When AuCu3-type YIn3 (Pm-3m) is calculated with DFT-r2SCAN, the London penetration depth without defects in r2SCAN, with any correction for spin-orbit coupling is 37 nm, the coherence length without defects in r2SCAN, with any correction for spin-orbit coupling is 826 nm, the product of λ and the phonons' mean square energy is 88.7 meV² and the logarithmic mean energy of the phonons that couple in r2SCAN, with any correction for spin-orbit coupling is 11.2 meV.

We ran Boltzmann equation in r²SCAN, with Mg's mass set to 200.6 on tetragonal MgHgSi2P4 (I-4, #82) (temperature: 300, mass of: Mg, mass: 200.6) and found that its mean lattice thermal conductivity at 300 K by the Boltzmann equation in r2SCAN, with one element's mass changed is 5.83 W/(m K), its lattice thermal conductivity in its best direction at 300 K by the Boltzmann equation in r2SCAN, with one element's mass changed is 5.93 W/(m K), its lattice thermal conductivity in its worst direction at 300 K by the Boltzmann equation in r2SCAN, with one element's mass changed is 5.64 W/(m K), its ratio of the best direction's lattice thermal conductivity to the worst's at 300 K by the Boltzmann equation in r2SCAN, with one element's mass changed is 1.05, its mean lattice thermal conductivity with one isotope of each element at 300 K by the Boltzmann equation in r2SCAN, with one element's mass changed is 6.13 W/(m K) and its mean width of the phonons, as a share of their frequency, at 300 K by the Boltzmann equation in r2SCAN, with one element's mass changed is 1.01 %.

We ran r²SCAN+U on monoclinic Cu2MoO5 (C2/m, #12) (remark: with a line 91% as strong at 769 cm⁻¹) and found that its frequency of the strongest infrared line is 884 cm⁻¹.

We ran Boltzmann equation in r²SCAN on monoclinic Y2ZrO5 (P21/c, #14) (temperature: 300) and found that its mean lattice thermal conductivity in r2SCAN at 300 K is 1.75 W/(m K), its lattice thermal conductivity in its worst direction at 300 K by the Boltzmann equation in r2SCAN is 1.42 W/(m K), its ratio of the best direction's lattice thermal conductivity to the worst's at 300 K by the Boltzmann equation in r2SCAN is 1.50, its mean width of the phonons, as a share of their frequency, at 300 K by the Boltzmann equation in r2SCAN is 6.98 % and its share of the lattice thermal conductivity that is tunnelling between modes at 300 K by the Boltzmann equation in r2SCAN is 46.37 %.

When tetragonal YNi4Ge2 (310) (P42/mnm, #136) (spin-paired calculation) is calculated with DFT-r2SCAN, the work function is 4.05 eV.

We ran r²SCAN's bands fitted to HSE06's (with spin-orbit coupling) on triclinic TlSnSe3 (P-1, #2) and found that its band gap of the bands used, in HSE06 with spin-orbit coupling is 1.24 eV.

When tetragonal Ag2InGaTe4 (I-4, #82) is calculated with DFT-HSE06, the theoretical least direct gap is 1.10 eV, the theoretical band gap with spin-orbit coupling is 0.86 eV, the density is 5.81 g/cm³ and the energy above competing phases is 2 meV/atom. In experiments on AgGa0.5In0.5Te2 (alloy, I-42d), the band gap is 1.16 eV (film, 295 K, optical absorption edge).

When ScB12 (Fm-3m) is calculated with DFT-r2SCAN, the bulk modulus is 224 GPa.